Computed values

We ran PET-MAD-S 1.6+D3(BJ) (machine-learned potential) on CsAgF2 in #166 (remark: without LO-TO splitting) and found that its highest zone-center phonon frequency is 493 cm-1.
When Ga2AlPSb2 in P3m1 (+0.75% uniaxial strain along [1-100]) is calculated with r²SCAN, the density of states within about 0.2 eV of the Fermi level is 0.027 states/eV per atom, the energy relative to the unstrained cell is 0.425 meV/atom and the uniaxial stress, positive in tension is 0.690 GPa.
We ran PET-OMat-S (machine-learned potential) on W2AlInO8 in #8 (remark: doubtful: it relaxed to a cell whose proportions differ from the given one's by over 8%) and found that its transverse speed of sound in a polycrystal is 3.515 km/s and its elastic Debye temperature is 516.7 K.
We ran rev-vdW-DF2 on A15 V3Ge in Pm-3n (-1.5% uniaxial strain along [001]) (remark: without LO-TO splitting) and found that its highest zone-center phonon frequency is 287 cm-1.
We ran PET-OMat-S (machine-learned potential) on Sc6Ag4AlIn in #139 and found that its formation energy is -0.34 eV/atom.
When Pb3Si5 in #160 is calculated with optB88-vdW, the density of states within about 0.2 eV of the Fermi level is 0.089 states/eV per atom.
When Ga4PAs2Sb in #121 is calculated with HISS+SOC, the calculated band gap is 1.49 eV.
We ran optB86b-vdW on Pd5Zn in Cmmm and found that its density of states within about 0.2 eV of the Fermi level is 1.065 states/eV per atom.
When MnAl (manganese aluminum) in #123 is calculated with r²SCAN (remark: doubtful; without LO-TO splitting), the highest zone-center phonon frequency is 311 cm-1.
When Ru2CuAl3 in #65 (pressure: 5 GPa) is calculated with GGA-PBEsol, the volume is 12.7 Å³/atom.
In the lab, SrAl2B2O7 (R32) shows a volume of 13.84 Å³/atom (diffraction). We ran GGA-PBEsol on SrAl2B2O7 in R32 and found that its volume is 14.0 Å³/atom.
We ran PET-OMAD-S (machine-learned potential) on In2Al3N5 in R-3m and found that its volume is 10.0 Å³/atom.
When In3AlP3As in #38 ((010)-plane biaxial strain: +2.4%, cell clamped out of plane) is calculated with r²SCAN, the energy relative to the unstrained cell is 14.35 meV/atom and the mean in-plane stress, positive in tension is 3.641 GPa.
We ran HSE on Zn4SSe2Te in #115 and found that its calculated smallest direct gap is 2.161 eV.
We ran DD-r²SCANH on RbTlPdF3Br in #6 ((001)-plane biaxial strain: +2%, cell clamped out of plane) and found that its calculated band gap is 4.65 eV.
As measured, SnO2 (rutile, P42/mnm) has an electronic permittivity of 3.92 (low temperature). As measured, SnO2 (tetragonal, P42/mnm) has a refractive index of 1.996 (at 589 nm). We ran r²SCAN on SnO2 (stannic oxide) in #12 and found that its lowest optical phonon at the zone centre (negative if imaginary) is 128.8 cm⁻¹, its mean electronic relative permittivity is 3.651 and its long-wavelength refractive index (mean over directions) is 1.911.
When Cs3TeO4F in #215 (under biaxial strain of +3% in the (111) plane) is calculated with r²SCAN, the volume is 27.2 Å³/atom.
When Ba3CaTe4 in Cmmm is calculated with r²SCAN, the lattice constant a is 9.768 Å, the lattice constant b is 13.81 Å, the lattice constant c is 4.883 Å, the density is 4.853 g/cm³ and the mean distance to the nearest neighbour is 3.395 Å.
We ran WC on Sc2S in #164 (uniaxial [1-100] strain of +1.2%) and found that its lowest optical phonon at the zone centre (negative if imaginary) is 178.1 cm⁻¹.
We ran HSE on YZrO2 in #123 (remark: doubtful: it includes the strain energy of another functional's geometry) and found that its formation energy is -2.53 eV/atom.
We ran M11 on Au3As in #221 and found that its calculated band gap is 5.68 eV.
When YScO2 in R-3m is calculated with GGA-PBEsol, the volume is 16.3 Å³/atom.
When Ta5MoN6 in #189 is calculated with HSE (remark: doubtful: it includes the strain energy of another functional's geometry), the formation energy is -1.16 eV/atom.
When Ti3Co2Ir3 in #189 (uniaxial [0001] strain of -2.4%) is calculated with r²SCAN, the density of states within about 0.2 eV of the Fermi level is 0.919 states/eV per atom, the energy relative to the unstrained cell is 7.726 meV/atom and the uniaxial stress, positive in tension is -6.987 GPa.
We ran LAK on Si3As4 in #227 and found that its formation energy is 0.26 eV/atom.
We ran HISS on TaRh2 in #63 (under biaxial strain of -2.4% in the (010) plane) and found that its calculated band gap is 0.00 eV.
When Ag3Hg2In3Te8 in P-4 is calculated with HSE, the formation energy is -0.38 eV/atom.
We ran r²SCAN on CdZn5Te6 in #156 (in the MgZn5Te6 lattice) (remark: without LO-TO splitting) and found that its highest zone-center phonon frequency is 200 cm-1.
We ran SevenNet-0 (machine-learned potential) on CoRh2Pt in I-4m2 and found that its formation energy is -0.02 eV/atom.
When HgZnSTe in #160 is calculated with LDA, the volume is 25.3 Å³/atom.
We ran HSE on Mg2PdAuAl in C2/c and found that its formation energy is -0.64 eV/atom.
We ran LDA on Pd2CuZn5 in I4/mmm and found that its density of states within about 0.2 eV of the Fermi level is 0.318 states/eV per atom.